Calculated properties

When CsNaPH [No. 156] is calculated with LDA, the formation energy is -0.4 eV/atom.
We ran HSE06 on Cs3AuBr2 [No. 139] and found that its lowest optical phonon at the zone centre (negative if imaginary) is 18.80 cm⁻¹.
We ran r2SCAN on Cs2MgSiS4 [I-42m] (remark: doubtful) and found that its hole mass (harmonic mean over directions) is 1.918 m_e.
We ran HSE06 on Mg3Mn3Se4Te2 [P3m1] (+1% biaxial strain in the (0001) plane) (remark: not the ground state) and found that its lattice constant a is 4.359 Å, its lattice constant c is 21.03 Å, its density is 3.881 g/cm³, its mean distance to the nearest neighbour is 2.607 Å, its shortest distance from Se to its first shell of neighbours is 2.560 Å and its longest distance from Se to its first shell of neighbours is 2.630 Å.
We ran r2SCAN on Co2Al2Ge [No. 164] and found that its volume is 13 Å³/atom.
We ran HSE06 on Ga3AlPAs3 [No. 25] (biaxial ε∥ = +1.5%, (001) plane) and found that its theoretical smallest direct gap is 1.699 eV.
We ran evGW@r²SCAN on Rb2NaLiSe2 [P-4m2] and found that its theoretical band gap is 4.6 eV.
We ran r2SCAN on monoclinic copper germanium sulfide ((010) plane strained biaxially by +1.5%, remaining dimensions unchanged) and found that its theoretical band gap is 0.3 eV. As measured, unstrained Cu2GeS3 (Cc) has a band gap of 1.59 eV (exciton photoluminescence).
We ran WC on Ba3Sr3Zn2 [No. 71] and found that its density of states within about 0.4 eV of the Fermi level is 0.931 states/eV per atom and its energy of mixing from Sr3Zn and Ba3Zn in the P4/mmm structure is -2.063 meV/atom.
When TaTiRh4Al6 [No. 139] is calculated with SCAN (remark: doubtful: it includes the strain energy of another functional's geometry), the energy of mixing from TiRh2Al3 and TaRh2Al3 in the P4/mmm structure is -10.43 meV/atom.
When Ti2ZnAl [No. 123] is calculated with HSE06, the lowest optical phonon at the zone centre (negative if imaginary) is 154.7 cm⁻¹.
We ran PBEsol on Mo2AsP [No. 26] and found that its formation energy is -0.5 eV/atom.